Formula  Space group  System  Method  Remark  Result  measured
Ge4SSeTe2  Pm  -  GW (G0W0@PBE)  -  theoretical band gap 0.7 eV  -
PbSe  -  ultrathin sheet, 2L, parallel, top-layer Pb over bottom-layer Se  HSE06@PBE  doubtful  electron affinity 5.5 eV  -
RuRhCoNi  Pc  superlattice with a 2 + 2 repeat  PET-OMat-S (machine-learned potential)  -  formation energy 0.1 eV per atom  -
ScInN₂  P3m1  superlattice with a 4 + 4 repeat  DFT (PBEsol)  -  formation energy -0.9 eV per atom  -
2H-WSe2  P63/mmc  -  PBE+D3(BJ)  -  volume 20 Å³ per atom  volume 20.15 Å³/atom (diffraction)
MnCoCuAl  P4mm  -  DFT (PBEsol)  not the ground state  volume 12 Å³ per atom  -
Si₆GeCSn₄  Pc  superlattice with a 2 + 2 repeat  revPBE  -  formation energy 0.2 eV per atom  -
Co₂Pd₂BiSbAs₂  Pmm2  superlattice with a 2 + 2 repeat  WC  doubtful: it includes the strain energy of another functional's geometry  formation energy -0.2 eV per atom  -
Cs₂CdPbBr₃Cl₃  R-3m  superlattice with a 2 + 2 repeat  DFT (PBEsol)  -  density 4.554 g/cm³; mean distance to the nearest neighbour 2.923 Å; lattice constant a 7.837 Å; lattice constant c 38.32 Å; mean distance from Br to its 2 nearest neighbours 2.828 Å; mean distance from Cl to its 2 nearest neighbours 2.713 Å  -
GeBiSbS₄  -  ultrathin sheet, two monolayers in the same orientation, sulfur above sulfur  DFT-LDA  doubtful  work function 6.3 eV  -
Ge₃Sn  P3m1  -  rVV10  doubtful: it includes the strain energy of another functional's geometry  formation energy 0.1 eV per atom  -
ZnCdHg2S4  Pm  1 + 1 superlattice  Stillinger-Weber (force field)  -  shear modulus (Hill average) 26.58 GPa; Young's modulus (Hill average) 70.41 GPa; highest zone-centre vibration of the computed cell 423.3 cm⁻¹  -
BaSrCd₄As₄  P-3m1  superlattice with a 1 + 1 repeat  r2SCAN meta-GGA  -  volume 27 Å³ per atom  -
Cr2S2Se  -  sheet, two layers, turned 180°, S over Cr  DFT-LDA  -  density of states within about 0.2 eV of the Fermi level 0.759 states/eV per atom; spin polarisation near the Fermi level 23.98 %; largest spin moment on one atom 1.915 μB  -
InGaS2  -  sheet, two layers, turned 180°, S over In  HSE06@PBE  -  theoretical smallest direct gap 2.242 eV  -
InAl₃As₂P₂  Amm2  superlattice with a 3 + 3 repeat  r2SCAN meta-GGA  -  density 3.697 g/cm³; mean distance to the nearest neighbour 2.427 Å; lattice constant a 4.020 Å; lattice constant b 8.032 Å; lattice constant c 34.02 Å; mean distance from As to its 4 nearest neighbours 2.489 Å  -
CuAl₂S₄  -  ultrathin sheet, 2L, parallel, top-layer S over bottom-layer Cu  PBE+D3(BJ)  -  density of states within about 0.2 eV of the Fermi level 0.306 states/eV per atom; binding energy of the two layers 0.780 J/m²  -
SnSiCS  -  ultrathin sheet, two monolayers in the same orientation, tin above tin  DFT-LDA  doubtful: the gap is so narrow that the bands may be crossed or inverted  theoretical band gap 0.1 eV  -
Th₂Sn₃Bi₃  R-3m  superlattice with a 1 + 1 repeat  DFT (PBEsol)  -  density of states within about 0.4 eV of the Fermi level 0.593 states/eV per atom  -
HfSnGeSiO₈  I-4  superlattice with a 1 + 1 repeat  r2SCAN meta-GGA  doubtful: it includes the strain energy of another functional's geometry  formation energy -2.6 eV per atom  -
LuScPBi  P2₁/m  superlattice with a 2 + 2 repeat  DFT (PBEsol)  -  mean distance from Lu to its 6 nearest neighbours 2.883 Å; mean distance from Sc to its 6 nearest neighbours 2.829 Å  -
CoZnOTe  P3m1  -  DFT (PBEsol)  -  magnetic moment 0.6 μB per atom  -
InAlAsSb  Pmm2  -  rSCAN  doubtful: it includes the strain energy of another functional's geometry  formation energy -0.3 eV per atom  -
Ru₄Ir₂CoNi  Pmmn  superlattice with a 2 + 2 repeat  DFT (PBE)  -  density of states within about 0.4 eV of the Fermi level 1.317 states/eV per atom  -
Y₂TaNbO₈  P-4m2  superlattice with a 2 + 2 repeat  DFT (PBEsol)  -  volume 14 Å³ per atom  -
SnPbGeSi  P-4m2  2 + 2 superlattice  DFT (PBE)  doubtful: it includes the strain energy of another functional's geometry  formation energy 0.2 eV per atom  -
In2Al2SbAs2P  Pmm2  2 + 2 superlattice  SevenNet-0 (machine-learned potential)  -  formation energy -0.3 eV per atom  -
GeSe₂  -  ultrathin sheet, bilayer, 0° twist, Se over deeper-lying Se  PBE+D3(BJ)  -  density of states within about 0.2 eV of the Fermi level 0.254 states/eV per atom; binding energy of the two layers 0.387 J/m²  -
HfTiGe₂Si₂  F222  superlattice with a 1 + 1 repeat  DFT (PBE)  -  density 7.330 g/cm³; mean distance to the nearest neighbour 2.649 Å; lattice constant a 5.043 Å; lattice constant b 8.626 Å; lattice constant c 8.912 Å; mean distance from Ti to its 10 nearest neighbours 2.803 Å  -
Ga6As4BiSb  P-4m2  1 + 1 superlattice  DFT (PBE)  -  formation energy -0.2 eV per atom  -
CdMgZn2S4  P3m1  -  revPBE  -  hole mass (harmonic mean over directions) 0.560 m_e  -
GeBiSbTe₄  -  ultrathin sheet, bilayer, one layer rotated by 180°, Te over deeper-lying Te  DFT-LDA  doubtful  work function 5.4 eV  -